Task: estimate the r²SCAN result for CdCaRb2F6 (space group No. 87).
Answer: mass density 4.20 g/cm³, energy relative to the most stable decomposition products -2 meV atom⁻¹ and E_coh 4.21 eV/atom

Task: estimate the r²SCAN+rVV10 result for the WBa6H6O6(0001) surface (space group No. 148) (against: Si).
Answer: ionization potential (semilocal DFT) 4.84 eV and electron affinity (semilocal DFT) 2.47 eV

Q: What does r²SCAN give for SrPd2As2 (space group I4/mmm)?
A: The K_0 is 94 GPa.

Q: What does r²SCAN give for IrCaO3 (space group No. 14)?
A: The ⟨γ⟩_Wulff is 1.17 J/m², the percentage area of the main crystallographic form in the equilibrium habit is 34 %, the Wulff shape flatness is 1.14, the particle elongation (Gibbs–Wulff construction) is 1.44, the sphericity Ψ of the equilibrium particle shape is 0.90 and the formation energy of a 5-nanometer particle is -1.742 eV/atom.

Q: What does HSE06, on the structure from r²SCAN give for Gd2O6Se (space group No. 15)?
A: The electronic contribution to the dielectric constant is 3.75.

Q: What does r²SCAN give for the GaCo2Ge(110) surface (space group No. 225) (remark: on (110), next to Co)?
A: The energy barrier for H2 dissociation from the molecularly adsorbed state (r²SCAN) is 0.21 eV, the r2SCAN energy of H2 fragments coadsorbed on neighboring sites is -0.23 eV and the transition-state (TS) energy for H2 splitting at the r2SCAN level is -0.11 eV.

Task: estimate the HSE06+D3 result for Ti6PNS13 (space group No. 146).
Answer: volume per atom 19.2 A^3/atom

Q: What does HSE give for CrHo2O6 (space group No. 15) (remark: 4f levels left out)?
A: The calculated band-gap energy is 3.05 eV.

Task: estimate the HSE result for corundum-type Ti2O3.
Answer: volume per atom 10.5 A^3/atom
Experiment gives Ti2O3 (R-3c) a volume of 10.44 Å³/atom (diffraction).

Task: estimate the r²SCAN result for the ZrInAgF8(001) surface (space group No. 2).
Answer: ionization energy 7.48 eV

Task: estimate the r²SCAN result for AlTa5C6 (space group No. 12).
Answer: volume per atom 10.9 A^3/atom

Q: What does r²SCAN give for KAsF6 (space group No. 148)?
A: The mass density is 3.43 g/cm³, the energy relative to the most stable decomposition products is -243 meV atom⁻¹ and the E_coh is 3.77 eV/atom.

Q: What does r²SCAN give for the Hf2ScGe3(120) surface (space group No. 62)?
A: The surface formation energy is 1.24 J/m².

Q: What does r²SCAN+U give for O3-NaCoO2 (space group R-3m)?
A: The ΔE_f is -1.53 eV/atom.

Q: What does r²SCAN+rVV10 give for BeZnHgTe3 (space group No. 31)?
A: The mass density is 6.51 g/cm³, the energy relative to the most stable decomposition products is 25 meV atom⁻¹ and the E_coh is 2.66 eV/atom.

Q: What does r²SCAN give for RbBa2Pt8 (space group R3m)?
A: The G-modulus is 52 GPa and the Young's modulus is 135 GPa.

Q: What does rev-vdW-DF2 give for Al2MgTe4 (space group No. 186)?
A: The mass density is 4.49 g/cm³ and the energy relative to the most stable decomposition products is 32 meV atom⁻¹.

Task: estimate the r²SCAN+U result for Hf3W2P6O24 (space group No. 146).
Answer: G-modulus 50 GPa and Young's modulus 131 GPa

Q: What does r²SCAN give for CdGa32Al3N36 (space group P3m1)?
A: The ΔE_f is -0.68 eV/atom.

Task: estimate the r²SCAN+rVV10 result for Cd4NaCs3Te6 (space group No. 22).
Answer: magnetic moment per atom 0.00 Bohr magnetons per atom

Task: estimate the r²SCAN result for NASICON NaTi2P3O12.
Answer: G-modulus 61 GPa and Young's modulus 157 GPa

Task: estimate the r²SCAN result for the Mo2Cu3O9(101) surface (space group No. 62).
Answer: surface formation energy 0.35 J/m²

Q: What does derived from a search for surface states (r²SCAN) give for Al4Si3O12 (space group No. 23)?
A: The surface-to-bulk band gap ratio (semilocal DFT) is 85 %.

Task: estimate the r²SCAN result for the Al6Ga2Co(10-10) surface (space group No. 189) (nonmagnetic calculation).
Answer: surface formation energy 0.93 J/m²